Relaxed structures from a DFT study of B on O's site in SrBi2Ta2O9 (Cmc21)

They can include metastable forms and reference structures, such as a clean host or a free molecule. Learned potentials proposed many of the starting structures, and made any amorphous part.

A periodic cell (BBi36O161Sr18Ta36, charge -1), relaxed in r2SCAN with forces of up to 0.19 eV/Å left:
252
Lattice="12.5713 8.3291 0 12.5713 -8.3291 0 0 0 -16.6749" pbc="T T T"
Bi 7.514 -1.241 -16.395
Bi 17.617 -1.197 -16.378
Bi 7.452 4.264 -16.426
Bi 20.132 1.567 -16.275
Bi 17.589 4.351 -16.304
Bi 4.781 1.525 -16.079
O 10.417 -2.684 -15.536
O 14.688 -2.691 -15.529
O 2.191 0.086 -15.532
O 22.979 0.074 -15.536
O 10.45 2.849 -15.524
O 14.671 2.852 -15.533
O 10.835 -5.485 -15.404
O 14.38 -5.506 -15.391
O 10.883 0.054 -15.411
O 14.262 0.051 -15.406
O 10.855 5.606 -15.409
O 14.271 5.611 -15.4
O 18.847 -2.637 -15.177
O 6.155 3.003 -15.217
O 6.309 -2.687 -15.137
O 6.292 0.079 -15.139
O 18.859 0.103 -15.137
O 18.832 2.87 -15.11
O 12.483 -7.165 -14.099
O 12.551 -1.659 -14.095
O 16.515 -1.03 -14.093
O 8.641 -0.922 -14.078
O 21.18 1.792 -14.146
O 12.571 3.921 -14.096
O 8.616 4.547 -14.062
O 16.509 4.524 -14.129
Ta 10.489 -6.946 -14.011
Sr 12.594 -4.22 -13.99
Ta 10.497 -1.386 -14.02
Ta 14.668 -1.372 -14.019
Ta 2.349 1.425 -13.959
Sr 12.565 1.409 -13.996
Ta 10.451 4.182 -14.022
Ta 14.662 4.175 -14.02
Sr 12.584 6.988 -14.003
Bi 17.38 -4.175 -13.724
Bi 20.111 -1.663 -13.558
Bi 7.584 1.045 -13.582
Bi 7.537 -4.36 -13.541
Bi 5.005 -1.53 -13.521
Bi 17.606 1.177 -13.548
B 4.366 1.688 -13.498
O 5.554 2.173 -12.894
O 14.681 -2.865 -12.759
O 10.47 2.692 -12.751
O 14.68 2.683 -12.752
O 10.42 -2.857 -12.749
O 1.977 -0.111 -12.739
O 22.976 -0.096 -12.734
O 10.83 -5.608 -12.614
O 14.225 -5.601 -12.604
O 10.895 -0.059 -12.627
O 14.244 -0.062 -12.629
O 10.88 5.5 -12.628
O 14.258 5.482 -12.616
O 18.864 -2.962 -12.338
O 6.29 -2.925 -12.313
O 6.361 -0.231 -12.342
O 18.866 -0.134 -12.347
O 18.838 2.649 -12.339
O 3.941 -1.742 -11.362
O 8.616 0.985 -11.37
Sr 12.579 -6.96 -11.269
O 8.606 -4.563 -11.313
O 16.511 -4.529 -11.314
O 12.539 -3.915 -11.305
O 21.19 -1.838 -11.273
O 16.507 0.966 -11.331
O 12.566 1.63 -11.298
Ta 14.659 6.935 -11.258
O 12.541 7.164 -11.262
Ta 10.459 -4.183 -11.236
Ta 14.676 -4.2 -11.247
Sr 12.565 -1.407 -11.204
Ta 10.462 1.371 -11.247
Ta 14.664 1.37 -11.241
Sr 12.565 4.147 -11.219
Ta 10.474 6.919 -11.235
Bi 17.604 -1.223 -10.77
Bi 20.111 1.548 -10.774
Bi 17.606 4.306 -10.784
Bi 7.54 -1.285 -10.747
Bi 7.61 4.406 -10.703
Bi 4.882 1.489 -10.608
O 10.428 -2.696 -9.963
O 14.653 -2.691 -9.975
O 2.125 0.077 -9.968
O 23.006 0.07 -9.963
O 10.435 2.845 -9.971
O 14.689 2.85 -9.973
O 10.87 -5.508 -9.842
O 14.254 -5.502 -9.838
O 10.853 0.049 -9.847
O 14.255 0.052 -9.846
O 10.87 5.588 -9.843
O 14.268 5.598 -9.845
O 6.271 2.855 -9.665
O 6.28 -2.719 -9.555
O 18.863 0.087 -9.565
O 18.839 2.853 -9.575
O 18.869 -2.673 -9.542
O 6.254 0.031 -9.544
O 16.517 -1.012 -8.568
O 3.927 1.756 -8.552
O 21.181 1.763 -8.55
O 8.619 4.554 -8.585
O 12.573 -7.206 -8.544
Ta 14.615 -6.939 -8.45
O 12.557 -1.629 -8.529
Ta 10.465 -1.378 -8.455
Ta 14.668 -1.383 -8.473
O 8.613 -1.007 -8.512
Ta 23.026 1.398 -8.466
O 12.554 3.909 -8.535
Ta 10.483 4.168 -8.458
Ta 14.675 4.179 -8.468
O 16.52 4.531 -8.535
Sr 12.563 -4.145 -8.447
Sr 12.566 1.387 -8.439
Sr 12.562 6.931 -8.442
Bi 7.533 -4.35 -7.982
Bi 17.614 -4.32 -7.998
Bi 5.027 -1.588 -7.975
Bi 20.118 -1.533 -7.958
Bi 7.553 1.175 -7.991
Bi 17.59 1.206 -7.983
O 10.457 -2.866 -7.192
O 14.673 -2.861 -7.2
O 2.103 -0.089 -7.19
O 23.028 -0.083 -7.193
O 10.443 2.69 -7.192
O 14.67 2.691 -7.199
O 10.883 -5.619 -7.072
O 14.25 -5.619 -7.065
O 10.875 -0.057 -7.065
O 14.264 -0.06 -7.073
O 10.861 5.489 -7.065
O 14.257 5.489 -7.069
O 6.299 -2.88 -6.78
O 18.845 -2.865 -6.788
O 6.264 -0.096 -6.788
O 18.861 -0.093 -6.783
O 6.305 2.682 -6.839
O 18.839 2.673 -6.791
O 8.626 -4.561 -5.788
O 16.517 -4.546 -5.831
O 12.575 -3.923 -5.76
O 3.939 -1.783 -5.779
O 21.192 -1.758 -5.781
O 8.617 0.998 -5.805
O 16.515 1.006 -5.79
O 12.56 1.631 -5.758
O 12.566 7.182 -5.761
Ta 10.475 -4.184 -5.685
Ta 14.672 -4.175 -5.687
Sr 12.572 -1.4 -5.665
Ta 10.466 1.372 -5.681
Ta 14.665 1.376 -5.688
Sr 12.568 4.148 -5.655
Ta 10.474 6.933 -5.677
Ta 14.663 6.921 -5.679
Sr 12.566 -6.954 -5.645
Bi 7.54 -1.216 -5.197
Bi 17.59 -1.213 -5.186
Bi 5.032 1.549 -5.239
Bi 20.117 1.566 -5.201
Bi 7.539 4.341 -5.206
Bi 17.589 4.335 -5.195
O 10.469 -2.708 -4.418
O 14.698 -2.697 -4.421
O 2.107 0.074 -4.416
O 23.031 0.082 -4.413
O 10.445 2.854 -4.413
O 14.673 2.854 -4.419
O 10.88 -5.498 -4.289
O 14.274 -5.492 -4.291
O 10.869 0.054 -4.291
O 14.263 0.055 -4.294
O 10.879 5.61 -4.29
O 14.257 5.605 -4.288
O 6.293 2.861 -4.069
O 6.289 -2.684 -4.006
O 18.842 -2.684 -4.013
O 6.258 0.094 -4.024
O 18.863 0.102 -4.01
O 18.843 2.868 -4.011
O 12.578 -7.178 -2.992
O 12.574 -1.633 -2.995
O 8.63 -1.05 -3.036
O 16.516 -1.005 -3.008
O 3.95 1.77 -3.043
O 21.203 1.771 -3.011
O 12.566 3.915 -2.983
O 16.517 4.526 -3.021
O 8.626 4.565 -3.014
Ta 10.482 -6.926 -2.894
Ta 14.676 -6.929 -2.904
Sr 12.575 -4.156 -2.878
Ta 10.474 -1.383 -2.908
Ta 14.666 -1.376 -2.905
Sr 12.568 1.398 -2.884
Ta 10.473 4.182 -2.901
Ta 14.667 4.181 -2.896
Sr 12.577 6.955 -2.862
Bi 17.596 -4.369 -2.438
Bi 7.54 -4.342 -2.418
Bi 5.034 -1.546 -2.431
Bi 20.119 -1.55 -2.432
Bi 7.538 1.237 -2.416
Bi 17.6 1.241 -2.425
O 10.486 -2.86 -1.633
O 14.654 -2.852 -1.639
O 2.116 -0.085 -1.642
O 23.054 -0.083 -1.645
O 10.451 2.699 -1.635
O 14.676 2.69 -1.64
O 10.885 -5.611 -1.501
O 14.272 -5.614 -1.507
O 10.871 -0.06 -1.516
O 14.26 -0.06 -1.511
O 10.887 5.496 -1.511
O 14.273 5.493 -1.509
O 6.339 -0.167 -1.293
O 6.404 2.782 -1.315
O 6.296 -2.873 -1.227
O 18.81 -2.831 -1.235
O 18.866 -0.085 -1.245
O 18.844 2.685 -1.231
O 16.521 -4.495 -0.262
O 21.193 -1.738 -0.291
O 8.614 -4.535 -0.244
O 12.575 -3.943 -0.155
O 3.957 -1.786 -0.224
O 8.623 1.014 -0.24
O 16.512 1.024 -0.242
O 12.567 1.635 -0.206
O 12.58 7.198 -0.176
Ta 10.461 -4.182 -0.117
Ta 14.67 -4.18 -0.118
Ta 2.11 -1.377 -0.102
Sr 12.568 -1.407 -0.108
Ta 23.028 -1.398 -0.125
Ta 10.47 1.376 -0.126
Ta 14.663 1.378 -0.128
Sr 12.57 4.164 -0.094
Sr 12.607 -6.941 -0.027

A periodic cell (BBi36O161Sr18Ta36, charge +1), relaxed in r2SCAN:
252
Lattice="12.5713 8.3291 0 12.5713 -8.3291 0 0 0 -16.6749" pbc="T T T"
Bi 7.562 4.346 -16.476
Bi 7.463 -1.18 -16.385
Bi 17.613 -1.104 -16.445
Bi 20.118 1.594 -16.329
Bi 17.599 4.357 -16.303
Bi 4.84 1.717 -16.21
O 10.41 -2.684 -15.519
O 14.646 -2.709 -15.499
O 2.268 0.068 -15.5
O 23.076 0.083 -15.517
O 10.471 2.85 -15.52
O 14.701 2.857 -15.523
O 10.881 -5.492 -15.401
O 14.321 -5.509 -15.419
O 14.306 0.046 -15.393
O 10.887 0.057 -15.409
O 10.885 5.607 -15.42
O 14.297 5.614 -15.395
O 18.889 -2.591 -15.212
O 18.858 0.137 -15.168
O 6.242 3.089 -15.231
O 6.292 -2.662 -15.11
O 6.225 0.141 -15.115
O 18.847 2.877 -15.102
O 12.619 -7.166 -14.056
O 12.542 -1.643 -14.075
O 16.557 -1.126 -14.103
O 8.646 -0.867 -14.054
O 21.2 1.763 -14.121
O 12.588 3.923 -14.098
O 16.523 4.548 -14.097
O 8.644 4.593 -14.136
Ta 10.469 -6.922 -14.02
Sr 12.617 -4.181 -13.981
Ta 10.519 -1.38 -14.013
Ta 14.7 -1.376 -14.004
Ta 2.125 1.357 -14.023
Sr 12.585 1.406 -13.995
Ta 10.465 4.179 -14.023
Ta 14.669 4.173 -14.005
Sr 12.569 6.942 -13.998
Bi 17.593 -3.881 -13.948
Bi 7.6 1.006 -13.562
Bi 7.548 -4.345 -13.521
Bi 5.001 -1.601 -13.503
Bi 20.209 -1.582 -13.519
Bi 17.648 1.193 -13.542
B 4.304 1.67 -13.496
O 5.326 2.256 -12.924
O 14.43 -5.583 -12.658
O 10.406 -2.848 -12.746
O 14.699 -2.849 -12.719
O 1.957 -0.172 -12.741
O 23.022 -0.08 -12.744
O 10.46 2.699 -12.745
O 14.7 2.676 -12.749
O 10.872 -5.614 -12.632
O 10.911 -0.051 -12.62
O 14.277 -0.06 -12.624
O 10.887 5.503 -12.631
O 14.253 5.462 -12.594
O 18.899 -2.994 -12.476
O 6.286 -2.922 -12.316
O 6.333 -0.199 -12.321
O 18.898 -0.131 -12.346
O 18.859 2.648 -12.338
O 21.189 -1.831 -11.361
O 8.63 0.967 -11.359
O 8.632 -4.583 -11.34
O 12.546 -3.952 -11.345
O 3.938 -1.777 -11.332
O 16.525 0.973 -11.292
O 12.577 1.632 -11.297
Sr 12.589 -6.947 -11.249
Ta 10.492 -4.179 -11.237
Ta 14.739 -4.182 -11.209
Sr 12.585 -1.415 -11.203
Ta 10.477 1.368 -11.242
Ta 14.675 1.376 -11.23
Sr 12.559 4.147 -11.21
Ta 10.498 6.933 -11.23
Ta 14.662 6.921 -11.241
O 12.525 7.165 -11.233
O 16.537 -4.53 -11.055
Bi 7.538 -1.249 -10.726
Bi 17.582 -1.174 -10.731
Bi 20.134 1.571 -10.747
Bi 17.59 4.313 -10.744
Bi 7.627 4.397 -10.651
Bi 4.871 1.531 -10.548
O 10.466 -2.707 -9.956
O 14.616 -2.69 -9.954
O 2.136 0.078 -9.969
O 22.976 0.08 -9.963
O 10.438 2.843 -9.966
O 14.686 2.856 -9.963
O 14.219 -5.516 -9.854
O 10.873 -5.513 -9.843
O 10.864 0.046 -9.842
O 14.255 0.056 -9.841
O 10.838 5.595 -9.842
O 14.25 5.593 -9.827
O 18.877 -2.651 -9.567
O 6.321 2.84 -9.604
O 18.852 2.87 -9.557
O 6.28 -2.708 -9.542
O 6.255 0.039 -9.5
O 18.867 0.109 -9.545
O 16.519 -1.009 -8.597
O 8.612 4.539 -8.612
O 12.573 -7.217 -8.54
Ta 10.451 -6.922 -8.457
O 12.565 -1.612 -8.503
Ta 14.663 -1.37 -8.457
O 8.619 -1.013 -8.513
O 3.921 1.774 -8.534
O 21.181 1.775 -8.534
O 12.535 3.915 -8.526
Ta 14.683 4.186 -8.46
O 16.525 4.522 -8.536
Ta 14.597 -6.934 -8.446
Sr 12.564 -4.133 -8.444
Ta 10.47 -1.37 -8.45
Sr 12.569 1.389 -8.432
Ta 10.493 4.163 -8.446
Sr 12.554 6.929 -8.429
Bi 7.541 -4.317 -7.97
Bi 17.618 -4.304 -7.981
Bi 5.04 -1.551 -7.968
Bi 20.119 -1.504 -7.953
Bi 7.556 1.204 -7.971
Bi 17.604 1.248 -7.976
O 10.46 -2.86 -7.186
O 14.686 -2.848 -7.19
O 2.106 -0.08 -7.179
O 23.025 -0.076 -7.186
O 10.423 2.692 -7.181
O 14.662 2.697 -7.191
O 10.887 -5.61 -7.07
O 14.248 -5.603 -7.071
O 10.866 -0.05 -7.058
O 14.279 -0.05 -7.062
O 10.84 5.492 -7.059
O 14.261 5.493 -7.06
O 6.31 -2.854 -6.772
O 18.856 -2.849 -6.79
O 6.263 -0.075 -6.766
O 18.866 -0.071 -6.783
O 6.316 2.699 -6.81
O 18.844 2.701 -6.78
O 8.629 -4.552 -5.778
O 16.524 -4.53 -5.827
O 12.578 -3.914 -5.75
O 3.946 -1.776 -5.76
O 21.185 -1.742 -5.768
O 8.616 1.002 -5.773
O 16.522 1.02 -5.772
O 12.56 1.637 -5.75
O 12.563 7.182 -5.752
Ta 10.48 -4.173 -5.681
Ta 14.674 -4.167 -5.682
Sr 12.572 -1.391 -5.655
Ta 23.044 -1.387 -5.67
Ta 10.467 1.376 -5.667
Ta 14.669 1.385 -5.683
Ta 14.671 6.926 -5.675
Sr 12.569 -6.948 -5.637
Sr 12.569 4.157 -5.647
Bi 7.552 -1.193 -5.188
Bi 17.587 -1.184 -5.191
Bi 5.037 1.569 -5.235
Bi 20.136 1.594 -5.202
Bi 7.554 4.362 -5.217
Bi 17.598 4.362 -5.196
O 10.469 -2.7 -4.407
O 14.7 -2.694 -4.408
O 2.11 0.073 -4.399
O 23.033 0.086 -4.402
O 10.445 2.863 -4.402
O 14.682 2.862 -4.411
O 10.88 -5.494 -4.289
O 14.283 -5.493 -4.298
O 10.872 0.058 -4.283
O 14.266 0.064 -4.291
O 10.875 5.616 -4.285
O 14.264 5.61 -4.284
O 6.299 2.894 -4.052
O 6.306 -2.678 -3.992
O 18.853 -2.667 -4.014
O 6.265 0.118 -4.016
O 18.873 0.115 -4.014
O 18.851 2.878 -3.997
O 12.584 -7.163 -2.974
O 12.577 -1.623 -2.976
O 8.629 -1.022 -3.022
O 16.526 -0.986 -3.014
O 3.959 1.799 -3.028
O 21.201 1.777 -3.002
O 12.573 3.923 -2.978
O 16.524 4.537 -3.011
O 8.634 4.584 -2.99
Ta 10.481 -6.911 -2.894
Ta 14.692 -6.918 -2.904
Sr 12.574 -4.147 -2.888
Ta 10.472 -1.373 -2.899
Ta 14.675 -1.361 -2.905
Sr 12.571 1.402 -2.876
Ta 10.482 4.188 -2.897
Ta 14.676 4.18 -2.904
Sr 12.584 6.97 -2.876
Bi 17.623 -4.312 -2.477
Bi 20.14 -1.515 -2.474
Bi 17.616 1.285 -2.472
Bi 7.547 -4.304 -2.42
Bi 5.039 -1.537 -2.435
Bi 7.532 1.252 -2.428
O 10.468 -2.849 -1.621
O 14.681 -2.829 -1.623
O 2.137 -0.057 -1.614
O 23.076 -0.061 -1.626
O 10.468 2.715 -1.619
O 14.689 2.707 -1.627
O 10.876 -5.592 -1.503
O 14.28 -5.589 -1.517
O 10.871 -0.046 -1.51
O 14.276 -0.046 -1.509
O 10.906 5.517 -1.509
O 14.273 5.507 -1.512
O 18.852 -2.795 -1.261
O 6.31 -0.121 -1.29
O 18.895 -0.034 -1.272
O 6.38 2.802 -1.301
O 6.312 -2.846 -1.21
O 18.843 2.715 -1.232
O 21.215 -1.715 -0.264
O 8.619 -4.535 -0.224
O 16.519 -4.484 -0.199
O 12.567 -3.915 -0.179
O 3.968 -1.806 -0.249
O 8.616 1.036 -0.221
O 16.531 1.018 -0.245
O 12.591 1.624 -0.186
O 12.62 7.212 -0.16
Sr 12.58 -6.937 -0.106
Ta 10.461 -4.166 -0.114
Ta 14.641 -4.163 -0.127
Sr 12.579 -1.385 -0.107
Ta 10.464 1.375 -0.121
Ta 14.672 1.386 -0.122
Sr 12.581 4.152 -0.094
Ta 10.488 6.934 -0.125
Ta 14.697 6.916 -0.129

A periodic cell (BBi36O161Sr18Ta36, charge +3), relaxed in r2SCAN with forces of up to 0.11 eV/Å left:
252
Lattice="12.5713 8.3291 0 12.5713 -8.3291 0 0 0 -16.6749" pbc="T T T"
Bi 5.223 1.385 -16.495
Bi 20.061 1.526 -16.366
Bi 7.595 -1.295 -16.284
Bi 17.576 -1.185 -16.295
Bi 7.529 4.305 -16.305
Bi 17.614 4.312 -16.32
O 16.291 -4.753 -16.216
O 14.654 -2.604 -15.618
O 10.524 -2.72 -15.514
O 2.169 0.096 -15.52
O 23.086 0.083 -15.513
O 10.468 2.86 -15.519
O 14.712 2.88 -15.548
O 10.932 -5.506 -15.417
O 14.239 -5.427 -15.365
O 10.853 0.063 -15.401
O 14.284 0.091 -15.38
O 10.859 5.604 -15.408
O 14.317 5.621 -15.397
B 15.639 -5.526 -15.29
O 6.326 -2.726 -15.112
O 18.829 -2.724 -15.092
O 6.305 0.034 -15.129
O 18.88 0.073 -15.12
O 6.303 2.788 -15.13
O 18.827 2.834 -15.121
O 12.654 -7.229 -14.058
O 12.583 -1.61 -14.087
O 8.624 -1.076 -14.144
O 16.532 -1.033 -14.144
O 21.176 1.735 -14.098
O 12.59 3.947 -14.093
O 8.62 4.533 -14.108
O 16.55 4.53 -14.102
Ta 10.483 -1.372 -14.008
Ta 14.674 -1.364 -14.012
Sr 12.577 1.411 -13.986
Ta 22.988 1.41 -14.029
Ta 10.465 4.173 -14.012
Ta 14.694 4.174 -14.016
Sr 12.546 6.865 -14.01
Sr 12.544 -4.114 -13.942
Ta 1.974 1.265 -13.934
Bi 7.535 -4.345 -13.541
Bi 17.715 -4.247 -13.533
Bi 5.039 -1.623 -13.507
Bi 20.142 -1.536 -13.527
Bi 7.553 1.208 -13.523
Bi 17.612 1.223 -13.516
O 14.701 -2.912 -12.819
O 2.405 -0.12 -12.755
O 23.059 -0.065 -12.759
O 14.695 2.681 -12.763
O 10.488 -2.856 -12.74
O 10.474 2.697 -12.745
O 14.395 -5.679 -12.596
O 10.898 -5.618 -12.646
O 10.865 -0.056 -12.625
O 14.3 -0.077 -12.607
O 10.884 5.5 -12.624
O 14.307 5.497 -12.618
O 6.305 2.657 -12.364
O 6.325 -2.894 -12.325
O 18.884 -2.843 -12.327
O 6.267 -0.101 -12.345
O 18.894 -0.089 -12.337
O 18.851 2.675 -12.335
O 12.641 7.228 -11.382
O 8.642 -4.558 -11.348
O 16.572 -4.487 -11.295
O 12.601 -3.96 -11.338
O 3.98 -1.837 -11.288
O 21.228 -1.736 -11.343
O 8.629 1.013 -11.332
O 16.538 1.008 -11.33
O 12.586 1.621 -11.315
Ta 10.483 -4.179 -11.233
Ta 14.725 -4.162 -11.232
Sr 12.58 -1.401 -11.203
Ta 10.478 1.378 -11.232
Ta 14.687 1.38 -11.232
Sr 12.586 4.141 -11.227
Ta 10.504 6.938 -11.244
Ta 14.703 6.897 -11.198
Sr 12.562 -6.918 -11.146
Bi 7.55 -1.212 -10.754
Bi 20.131 1.564 -10.759
Bi 17.612 -1.209 -10.743
Bi 5.056 1.583 -10.717
Bi 17.609 4.328 -10.743
Bi 7.598 4.355 -10.71
O 10.486 -2.705 -9.967
O 14.693 -2.658 -10.011
O 2.145 0.09 -9.981
O 23.086 0.081 -9.964
O 10.477 2.862 -9.967
O 14.702 2.878 -9.982
O 10.932 5.624 -9.86
O 10.88 -5.497 -9.844
O 14.314 -5.478 -9.837
O 10.883 0.053 -9.849
O 14.286 0.073 -9.834
O 14.263 5.615 -9.827
O 6.321 -2.692 -9.55
O 18.878 -2.664 -9.553
O 6.286 0.095 -9.552
O 18.888 0.097 -9.553
O 6.345 2.88 -9.55
O 18.859 2.853 -9.543
O 8.633 -1.014 -8.564
O 16.541 -1.005 -8.568
O 3.984 1.779 -8.551
O 21.205 1.758 -8.557
O 8.658 4.58 -8.597
O 16.534 4.561 -8.562
O 12.602 -7.162 -8.521
Ta 10.479 -6.923 -8.451
O 12.587 -1.627 -8.527
Ta 10.484 -1.37 -8.463
Ta 14.689 -1.367 -8.46
Ta 2.13 1.41 -8.454
O 12.588 3.919 -8.517
Ta 10.51 4.187 -8.458
Ta 14.69 4.183 -8.458
Sr 12.595 -4.156 -8.431
Sr 12.579 1.395 -8.442
Sr 12.587 6.974 -8.412
Bi 7.552 -4.33 -7.986
Bi 17.636 -4.325 -7.97
Bi 5.048 -1.555 -7.994
Bi 20.14 -1.528 -7.994
Bi 7.582 1.215 -7.981
Bi 17.623 1.232 -8.004
O 14.707 -2.874 -7.223
O 10.471 -2.841 -7.176
O 2.144 -0.083 -7.197
O 23.041 -0.066 -7.176
O 10.452 2.716 -7.182
O 14.729 2.686 -7.21
O 10.88 -5.596 -7.071
O 14.311 -5.61 -7.054
O 14.291 -0.062 -7.061
O 10.883 -0.043 -7.078
O 10.884 5.513 -7.069
O 14.296 5.494 -7.059
O 6.314 -2.858 -6.783
O 18.888 -2.848 -6.789
O 6.299 -0.089 -6.787
O 18.897 -0.061 -6.792
O 6.343 2.692 -6.788
O 18.846 2.701 -6.777
O 8.621 -4.531 -5.776
O 16.556 -4.529 -5.76
O 3.974 -1.76 -5.766
O 21.212 -1.766 -5.755
O 8.648 0.995 -5.772
O 16.525 0.974 -5.756
O 12.59 1.651 -5.779
O 12.589 7.189 -5.759
Sr 12.595 -6.937 -5.655
Ta 10.469 -4.176 -5.695
Ta 14.706 -4.166 -5.687
O 12.587 -3.935 -5.741
Ta 2.125 -1.397 -5.68
Sr 12.57 -1.406 -5.69
Ta 10.494 1.38 -5.681
Ta 14.685 1.406 -5.709
Ta 10.494 6.936 -5.674
Sr 12.586 4.171 -5.649
Bi 7.609 4.374 -5.258
Bi 7.567 -1.226 -5.233
Bi 17.612 -1.181 -5.234
Bi 5.073 1.528 -5.242
Bi 20.12 1.56 -5.222
Bi 17.611 4.346 -5.228
O 14.691 -2.65 -4.452
O 10.489 -2.717 -4.385
O 2.108 0.089 -4.405
O 23.068 0.074 -4.383
O 10.489 2.846 -4.391
O 14.715 2.873 -4.426
O 10.86 -5.513 -4.303
O 14.307 -5.472 -4.273
O 10.913 0.041 -4.295
O 14.226 0.092 -4.296
O 10.901 5.607 -4.293
O 14.291 5.619 -4.285
O 6.332 -2.71 -4.007
O 18.839 -2.744 -3.995
O 6.314 0.086 -4.027
O 18.892 0.087 -4.018
O 6.357 2.865 -4.047
O 18.843 2.862 -4.009
O 16.53 -0.939 -3.068
Sr 12.526 -4.165 -2.984
Ta 14.675 -1.285 -2.982
O 8.641 -0.988 -3.006
O 3.995 1.738 -3.047
O 21.195 1.764 -2.985
O 12.6 3.939 -2.961
O 8.644 4.565 -3.011
O 16.541 4.577 -2.995
O 12.598 -7.123 -2.924
Ta 10.467 -6.921 -2.905
O 12.6 -1.653 -2.919
Ta 10.49 -1.372 -2.903
Ta 2.15 1.409 -2.914
Sr 12.564 1.433 -2.867
Ta 10.487 4.194 -2.902
Ta 14.689 4.183 -2.903
Sr 12.597 6.975 -2.882
Bi 17.732 -4.313 -2.62
Bi 7.516 -4.337 -2.475
Bi 7.624 1.164 -2.473
Bi 17.61 1.207 -2.452
Bi 5.034 -1.608 -2.441
Bi 20.136 -1.568 -2.387
O 14.889 -2.85 -1.727
O 10.445 -2.837 -1.598
O 2.129 -0.052 -1.617
O 23.063 -0.047 -1.604
O 10.474 2.724 -1.616
O 14.713 2.691 -1.644
O 10.866 -5.565 -1.506
O 14.386 -5.571 -1.478
O 14.299 -0.068 -1.504
O 10.863 -0.029 -1.524
O 10.892 5.523 -1.514
O 14.303 5.509 -1.505
O 6.321 2.691 -1.267
O 6.312 -2.876 -1.23
O 18.852 -2.897 -1.236
O 6.329 -0.095 -1.238
O 18.879 -0.077 -1.219
O 18.839 2.694 -1.23
Ta 14.512 -3.977 -0.294
O 12.625 -3.86 -0.268
Sr 12.567 -6.976 -0.173
O 21.2 -1.751 -0.236
O 3.984 -1.746 -0.238
O 8.621 1.017 -0.235
O 16.536 0.978 -0.208
O 12.586 1.615 -0.196
O 12.598 7.18 -0.174
O 8.581 -4.505 -0.138
Ta 10.392 -4.183 -0.124
Ta 2.132 -1.403 -0.128
Sr 12.523 -1.288 -0.082
Ta 10.46 1.395 -0.121
Ta 14.689 1.385 -0.117
Sr 12.591 4.158 -0.099
Ta 10.483 6.926 -0.125
